DFT results

AM05 run on V₂W₃O₁₂ (Pbcn) finished: density of states N(E) averaged over approximately EF ± 0.4 eV = 0.356 states/eV per atom, spin polarization near the Fermi level = 99.33 %, maximum local spin moment = 1.685 μ_B
DFT (PBE) run on YCo₃Si₂ (Imma) finished: lattice parameter along the a axis = 6.879 Å, b = 9.052 Å, unit-cell parameter c = 5.239 Å
PET-OMat-S (machine-learned potential) run on TiSn3SSe7 (P3m1) (remark: doubtful: it includes the strain energy of another functional's geometry) finished: formation energy from the elements = -0.50 eV atom⁻¹
DFT (r2SCAN) run on ZrPo (P6₃/mmc), +1% [1-100] uniaxial strain (remark: without LO-TO splitting) finished: top zone-centre optical mode = 166 cm-1
DFT (PBEsol) run on hafnium (Im-3m) finished: calculated electronic band gap = 0.00 eV [experiment: Hf (P63/mmc): band gap 0 eV (a metal, no gap)]
DFT (r2SCAN) run on Cu2Ga4S6IBr (P1), at 6 GPa finished: volume per atom = 20.0 Å³ per atom
HSE06+D3(BJ) run on ZrPtS₃Se (Cm), using the ZrSnS₃Se cell parameters finished: calculated electronic band gap = 1.12 eV
SCAN run on Sc₂Si₄O₁₁ (P-1) (remark: doubtful: it includes the strain energy of another functional's geometry) finished: formation energy from the elements = -3.21 eV atom⁻¹